Computed values

- PbRuO3 (Pnma), at 2 GPa: HSE06 (remark: doubtful) volume per atom 12.1 Å³ per atom
- Mo4CuPt2Ni (Amm2): r²SCAN volume per atom 14.3 Å³ per atom
- rutile vanadium dioxide (P4$_2$/mnm, No. 136), under uniaxial strain of -1.5% in the [110] direction: r²SCAN volume per atom 9.7 Å³ per atom; vs observed: unstrained VO2 (P42/mnm): volume = 9.77 Å³/atom (diffraction)
- MoTiHf$_4$ (Amm2, No. 38), under 8 GPa pressure: HSE12s volume per atom 19.5 Å³ per atom
- R-phase TiNi (P$\bar{3}$, No. 147), (0001) biaxial strain, ε = +2%: MEAM (force field) (remark: doubtful) volume per atom 13.9 Å³ per atom; vs observed: unstrained TiNi (P-3): volume = 13.66 Å³/atom (diffraction)
- Na$_2$N$_2$F (C2/m, No. 12): r²SCAN volume per atom 12.4 Å³ per atom
- TaYMg$_2$O$_6$ (R3, No. 146): PBEsol volume per atom 11.6 Å³ per atom
- Pt$_2$PdCo$_3$ (Amm2, No. 38), AFM stacking of FM (110) layers: PBEsol volume per atom 12.9 Å³ per atom
- CsHg2InTe4 (I222): HSE06 volume per atom 43.0 Å³ per atom
- M'-lutetium tantalate (P2/c, No. 13), (010) biaxial strain, ε = -1.5%: PET-MAD-S 1.6+D3(BJ) (machine-learned potential) volume per atom 11.5 Å³ per atom; vs observed: unstrained LuTaO4 (P2/c): volume = 11.92 Å³/atom (diffraction)
- gallium vanadate (Cmmm, No. 65): PET-OMat-S (machine-learned potential) volume per atom 10.3 Å³ per atom
- rhombohedral TaBiBa$_2$O$_6$: r²SCAN volume per atom 15.8 Å³ per atom
- C$_6$H$_3$I$_2$NSe$_3$ (P$\bar{1}$, No. 2), under uniaxial strain of +1.5% in the [010] direction: r2SCAN+D3(BJ) volume per atom 18.3 Å³ per atom
- SnCd$_2$MgSe$_4$ (Imm2, No. 44): r2SCAN+rVV10 volume per atom 28.0 Å³ per atom
- Sn$_7$Si$_2$C$_3$ (P3m1, No. 156): PBEsol volume per atom 20.2 Å³ per atom
- cadmium selenide (R$\bar{3}$m, No. 166): HSE06+D3 volume per atom 27.9 Å³ per atom; vs observed: CdSe (P63mc): volume = 28.05 Å³/atom (diffraction)